Ga5N2P2As [R3m, rhombohedral] by PET-OMAD-S (machine-learned potential) => Hill shear modulus 47.44 GPa, E_Hill 122.3 GPa, C11 156.1 GPa, C12 67.13 GPa, C13 53.65 GPa, C33 211.9 GPa
CoPdGe2 [P21, monoclinic] by MACE-MPA-0 (machine-learned potential) => Hill shear modulus 35.56 GPa, E_Hill 94.91 GPa
WN2 [P-6m2, hexagonal] by GGA-PBE => Hill shear modulus 233.2 GPa, E_Hill 573.1 GPa, C11 587.0 GPa, C12 180.2 GPa, C13 185.6 GPa, C33 970.4 GPa
Al6PSb2As3 [Pm, monoclinic] by PET-OMat-S (machine-learned potential) => Hill shear modulus 34.69 GPa, E_Hill 87.61 GPa, maximum zone-centre phonon frequency ω_max of the modelled cell 388.5 cm^-1, mixing enthalpy with respect to Pm Al6PAs5 and Pm Al6PSb5 26.28 meV per atom, Poisson's ratio from the Hill-averaged bulk and shear moduli 0.263, theoretical Vickers hardness (Hv, empirical model) 5.239 GPa
Ti2HfCN2 [I4/mmm, tetragonal] by MACE-MPA-0 (machine-learned potential) => Hill shear modulus 181.4 GPa, E_Hill 444.8 GPa, C11 512.1 GPa, C12 170.3 GPa, C13 122.3 GPa, C33 578.1 GPa
YGaAlN3 [Cc, monoclinic] by PET-OMat-S+D3(BJ) (machine-learned potential) => Hill shear modulus 69.27 GPa, E_Hill 181.7 GPa
Na2Li2TaNb3O12 [R3, rhombohedral] by MACE-MPA-0 (machine-learned potential) => Hill shear modulus 47.69 GPa, E_Hill 121.4 GPa, C11 162.6 GPa, C12 44.58 GPa, C13 51.45 GPa, C33 185.2 GPa
K4SbP2 [Cmcm] by PET-MAD-S 1.6 (machine-learned potential) => Hill shear modulus 11.82 GPa, E_Hill 29.72 GPa, maximum zone-centre phonon frequency ω_max of the modelled cell 324.2 cm^-1, mixing enthalpy with respect to Cmcm K4Sb3 and Cmcm K4P3 43.27 meV per atom, Poisson's ratio from the Hill-averaged bulk and shear moduli 0.257, longitudinal wave velocity of the polycrystalline aggregate 3.846 km s⁻¹
YScAl2O6 [R3, rhombohedral] by r2SCAN+rVV10 => Hill shear modulus 95.36 GPa, E_Hill 246.1 GPa, C11 363.5 GPa, C12 159.9 GPa, C13 118.4 GPa, C33 270.8 GPa
Ge5SiN8 [F-43m] by GGA-PBEsol => Hill shear modulus 181.9 GPa, E_Hill 441.4 GPa, C11 422.4 GPa, C12 173.6 GPa
GaSb-I by GGA-PBE (remark: doubtful: the k-mesh, or the interpolation on it, may be too coarse) => Hill shear modulus 18.75 GPa, E_Hill 49.41 GPa, C11 67.36 GPa, C12 34.21 GPa, C44 20.35 GPa, Poisson's ratio from the Hill-averaged bulk and shear moduli 0.318; vs experiment: shear modulus = 34.2 GPa (isotropic average of measured elastic constants), Young's modulus = 85 GPa (polycrystal, 298 K), C11 = 88 GPa, C12 = 41.2 GPa (single crystal, 298 K, adiabatic), C44 = 43.24 GPa (single crystal, 293 K, ultrasonic), Poisson's ratio = 0.3 (sphalerite)
InGaSb2 [P3m1, trigonal] by GGA-PBEsol (remark: doubtful) => Hill shear modulus 22.01 GPa, E_Hill 57.14 GPa, C11 75.69 GPa, C12 36.70 GPa, C13 25.67 GPa, C33 97.70 GPa
FeW3 [Fm-3m, cubic] by MACE-MPA-0 (machine-learned potential) => Hill shear modulus 99.27 GPa, E_Hill 265.8 GPa, maximum zone-centre phonon frequency ω_max of the modelled cell 215.7 cm^-1, mixing energy relative to W and Fe in the Im-3m structure 162.2 meV per atom, Poisson's ratio from the Hill-averaged bulk and shear moduli 0.339, longitudinal wave velocity of the polycrystalline aggregate 4.925 km s⁻¹
In2GaAlAs2P2 [Pmm2] by PET-OMat-S (machine-learned potential) => Hill shear modulus 33.88 GPa, E_Hill 85.77 GPa, mixing enthalpy with respect to Pmm2 In2GaAlAs4 and Pmm2 In2GaAlP4 7.586 meV per atom, Poisson's ratio from the Hill-averaged bulk and shear moduli 0.266, theoretical Vickers hardness (Hv, empirical model) 5.115 GPa, longitudinal wave velocity of the polycrystalline aggregate 4.870 km s⁻¹
Zn5S4Se [Cm, monoclinic] by Stillinger-Weber (force field) => Hill shear modulus 28.60 GPa, E_Hill 76.88 GPa, Poisson's ratio from the Hill-averaged bulk and shear moduli 0.344, longitudinal wave velocity of the polycrystalline aggregate 5.274 km s⁻¹, shear sound speed (polycrystalline) 2.572 km s⁻¹, Debye temperature (elastic) 314.3 K
rock-salt ZrN by PET-OMAD-S (machine-learned potential) => Hill shear modulus 134.1 GPa, E_Hill 339.1 GPa, C11 530.4 GPa, C12 94.75 GPa, C44 95.86 GPa, Poisson's ratio from the Hill-averaged bulk and shear moduli 0.265; vs experiment: shear modulus = 160 GPa, Young's modulus = 510 GPa (fcc), C11 = 471 GPa (rock salt), C12 = 88 GPa (295 K, neutron scattering), C44 = 138 GPa (rock salt), Poisson's ratio = 0.26
K2AlF5 [P4/mmm] by GGA-PBEsol => Hill shear modulus 15.84 GPa, E_Hill 40.27 GPa, C11 50.95 GPa, C12 5.15 GPa, C13 15.56 GPa, C33 114.5 GPa
In3Al2N2As3 [Cm] by MACE-MPA-0 (machine-learned potential) => Hill shear modulus 26.96 GPa, E_Hill 72.50 GPa
LiBC5 [Amm2, orthorhombic] by PET-MAD-S 1.6 (machine-learned potential) => Hill shear modulus 94.40 GPa, E_Hill 229.8 GPa, Poisson's ratio from the Hill-averaged bulk and shear moduli 0.217, longitudinal wave velocity of the polycrystalline aggregate 11.17 km s⁻¹, shear sound speed (polycrystalline) 6.713 km s⁻¹, Debye temperature (elastic) 1070 K
In3GaSe2S2 [P3m1, trigonal] by PET-OMat-S+D3(BJ) (machine-learned potential) => Hill shear modulus 15.24 GPa, E_Hill 38.94 GPa, maximum zone-centre phonon frequency ω_max of the modelled cell 290.3 cm^-1, mixing enthalpy with respect to P-6m2 In2SeS and P-6m2 Ga2SeS 27.06 meV per atom, Poisson's ratio from the Hill-averaged bulk and shear moduli 0.277
CrFeTe2 [P-3m1] by SevenNet-0 (machine-learned potential) => Hill shear modulus 13.89 GPa, E_Hill 36.34 GPa, C11 72.53 GPa, C12 33.76 GPa, C13 26.95 GPa, C33 24.89 GPa
Ge5C3 [P-43m] by r2SCAN meta-GGA => Hill shear modulus 107.9 GPa, E_Hill 257.4 GPa, C11 248.4 GPa, C12 85.01 GPa, C44 130.0 GPa, maximum zone-centre phonon frequency ω_max of the modelled cell 621.6 cm^-1
InGa2Al2As5 [R3m, rhombohedral] by PET-MAD-S 1.6 (machine-learned potential) => Hill shear modulus 36.57 GPa, E_Hill 91.96 GPa, C11 117.5 GPa, C12 38.82 GPa, C13 30.98 GPa, C33 132.1 GPa
In4AsSb2P [Pm, monoclinic] by GGA-PBE => Hill shear modulus 20.94 GPa, E_Hill 54.04 GPa, maximum zone-centre phonon frequency ω_max of the modelled cell 273.8 cm^-1, mixing enthalpy with respect to Amm2 In4AsSb3 and Amm2 In4AsP3 28.94 meV per atom, Poisson's ratio from the Hill-averaged bulk and shear moduli 0.290, theoretical Vickers hardness (Hv, empirical model) 3.162 GPa